β1-NiZn, (110) surface plane, 3.8-Å-thick slab by GGA-PBE => workfunction 4.4 eV
γ-LiAlO2 by GGA-PBEsol => V/N 10 A^3/atom [expt.: volume 10.52 Å³/atom (diffraction)]
tetragonal CsRbK2Nb4O12 in I4/mmm by optB86b-vdW (remark: doubtful: it includes the strain energy of another functional's geometry) => mixing energy relative to RbKNb2O6 and CsKNb2O6 in the P4/mmm structure 0.723 meV/atom
trigonal Cd2HgSTe2 in P3m1 by r²SCAN => lattice parameter along the a axis 4.486 Å, lattice parameter c 11.00 Å
osbornite (TiN), (001) surface plane, 8.4-Å-thick slab by GGA-PBE (remark: doubtful: it includes the strain energy of another functional's geometry) => surface energy γ 1.2 J/m2
cubic Mg2AgZn in Fm-3m, (110) surface plane, 11.7-Å-thick slab by r²SCAN (remark: doubtful) => N(E) within ~0.2 eV of EF 0.301 states/eV per atom
monoclinic HfZrTi2N4 in C2/m by GGA-PBEsol => N(E) within ~0.4 eV of EF 0.386 states/eV per atom
Fe, (111) film, about 7 Å thick by r²SCAN => workfunction 3.7 eV
monoclinic Lu2TaAsO8 in Cm by MACE-MPA-0 (machine-learned potential) => G_VRH 78.38 GPa, VRH-averaged elastic modulus E 201.3 GPa, frequency of the highest optical mode at Γ in the computed cell 832.2 cm^-1, Poisson's ratio (Voigt–Reuss–Hill average) 0.284, longitudinal wave velocity of the polycrystalline aggregate 5.572 km s⁻¹, transverse elastic wave velocity in the polycrystal 3.059 km s⁻¹
cubic Na2PtH6 in Fm-3m by r²SCAN => lattice parameter along the a axis 7.248 Å, mass per unit volume 4.310 g/cm3, average nearest-neighbour interatomic distance 1.845 Å, shortest interatomic distance 1.638 Å [expt.: a = 7.34 Å]
γ-TiAl in P4/mmm by DFT-LDA => V/N 15 A^3/atom
β1-Cu3Al in Fm-3m, neutral Cu vacancy (next to 4 Al and 4 Cu), 32-atom cell, Al-rich by GGA-PBEsol (remark: doubtful: it includes the strain energy of another functional's geometry) => formation energy E_f 0.7 eV
orthorhombic PtPdSi2 in Pmn2_1, neutral missing Si atom (site 2 of 2), 32-atom cell, chemical potentials of the pure elements by PET-OMat-S (machine-learned potential) => formation energy E_f 1.0 eV
trigonal HfTa2C3 in P-3m1, neutral missing Ta atom (site 1 of 3), supercell size: 48 atoms by GGA-PBEsol => mean outward relaxation of the nearest neighbours around the defect 0.053 Å, maximum host-atom displacement Δr_max 0.077 Å
L10 FeNi in P4/mmm by DFT-LDA => N(E) within ~0.4 eV of EF 0.757 states/eV per atom, near-EF spin polarization -51.52 %, maximum site-projected spin moment 2.761 μ_B [expt.: Fe0.5Ni0.5 (alloy, Fm-3m): ordered moment 2.6 μB (for Fe, neutron diffraction and magnetometry)]
orthorhombic BaSrF2I2 in Imma by GGA-PBEsol (remark: doubtful) => harmonic mean of the directional hole effective masses 0.995 m₀
trigonal Co3ZnSi5 in P3m1, (11-20) surface plane, 5.7-Å-thick slab by GGA-PBE => workfunction 4.7 eV
rhombohedral NaInSe2 in R-3m by GGA-PBEsol => lattice parameter along the a axis 3.972 Å, lattice parameter c 20.90 Å, mass per unit volume 5.158 g/cm3, average nearest-neighbour interatomic distance 2.823 Å, shortest interatomic distance 2.762 Å [expt.: a = 3.972, c = 20.89 Å (powder, X-ray diffraction)]
Ta2NbN3 in Amm2, (010) surface, 7.3 Å film by GGA-PBE => N(E) within ~0.2 eV of EF 0.528 states/eV per atom
monoclinic AlGaO3 in C2/m by r²SCAN (remark: doubtful: it includes the strain energy of another functional's geometry) => ΔEf -2.7 eV per atom
orthorhombic Mg2Ge2C2SeS in Fmm2 by r²SCAN (remark: doubtful) => harmonic mean of the directional hole effective masses 0.823 m₀
rhombohedral Ga5AlN5P in R3, neutral missing N atom (site 1 of 3), supercell size: 24 atoms by GGA-PBEsol => mean outward relaxation of the nearest neighbours around the defect -0.003 Å, maximum host-atom displacement Δr_max 0.352 Å
Bi5SbSeTe8, neutral Se-on-Te antisite (site 3 of 8) in a sheet, 30-atom cell by GGA-PBEsol => theoretical widest band gap in the vicinity of the Fermi level 0.737 eV, theoretical energy gap between occupied and unoccupied states 0.737 eV
MgHgS2 in P-4m2, Zn substituting for Hg, 1 in 8 by GGA-PBE => theoretical widest band gap in the vicinity of the Fermi level 1.203 eV, theoretical energy gap between occupied and unoccupied states 1.203 eV